| Compound | Symmetry | Case | lab value | Method | Result |
|---|---|---|---|---|---|
| LaAuGa₂ | Cmcm | - | - | r2SCAN+rVV10 | shear modulus 43 GPa; Young's modulus (Y) 112 GPa |
| RaNiO₃ | P6₃/mmc | - | - | r2SCAN | net spin moment 0.0 μ_B/atom |
| BaMg₂Ge₂ | I4/mmm | - | - | r2SCAN | bulk modulus B0 48 GPa |
| Pd3Sb | I4/mmm | - | - | r2SCAN | density ρ 11.28 g cm⁻³; decomposition energy ΔEd (compound minus competing phases) 54 meV/atom; atomization energy per atom 4.08 eV per atom; total DOS at the Fermi energy 0.62 per eV per atom |
| Zr₅MnPb₃ | P6₃/mcm | - | - | r2SCAN | net spin moment 0.0 μ_B/atom |
| Cr₂S₃ | Fddd | - | Cr2S3 (phase not stated): formation enthalpy -110 kcal/mol (298 K) | r2SCAN | E_f -1.0 eV per atom |
| LaCrSb₃ | Pbcm | - | saturation moment per atom 0.324 μB (single crystal, SQUID magnetization) | r2SCAN+rVV10 | net spin moment 0.0 μ_B/atom |
| MoCr₂Co₂Be₁₈ | Fd3̄m | nonmagnetic calculation | - | r2SCAN | shear modulus 108 GPa; Young's modulus (Y) 265 GPa |
| Ca₂Cu₄Si₃P | P4mm | - | - | r2SCAN | net spin moment 0.0 μ_B/atom |
| LiAgFe₂O₄ | P3̄m1 | - | - | r2SCAN+U | E_f -1.5 eV per atom |
| U2RuC2 | I4/mmm | - | - | r2SCAN | −ΔE_rxn with H2O(s) 2.96 eV per molecule |
| Y₄Ru₅Ir₃B₈ | C2 | - | - | PBE | E_f -0.6 eV per atom |
| orthorhombic KMgCl₃ | - | - | - | r2SCAN | E_f -2.2 eV per atom |
| LiBa₂AuSb₂ | Pmmn | - | - | r2SCAN+rVV10 | E_f -1.1 eV per atom |
| Ba₃Au₂Zn₂Sb₄ | P3̄m1 | - | - | r2SCAN+rVV10 | E_f -0.8 eV per atom |
| Ba₆Co₆O₁₇ | Cm | - | - | HSE06 | Eg (HSE06) 1.64 eV |